First-principles data

crystal	symmetry	method	remark	result	observed
ZnMn₂As₂	#164	rVV10	-	m_spin(Mn) 3.05 Bohr magnetons	-
luberoite (Pt₅Se₄)	-	LAK	-	lattice constant a 6.727 Å; length of lattice vector b 4.737 Å; c lattice constant 11.443 Å; interaxial angle β 101.86 degrees	a = 6.577, b = 4.61, c = 11.122 Å (X-ray diffraction, on the paper's own axes)
cubic titanium tetrabromide	-	RPBE	it relaxed far from the starting structure	calculated lowest direct bandgap 2.88 eV	-
rock-salt NbC	Fm-3m	rVV10	-	ωTO(Γ) 498 cm^-1	zone-centre TO phonon 17 THz, or 567 cm⁻¹ (zone-centre optical mode, TO and LO not distinguished)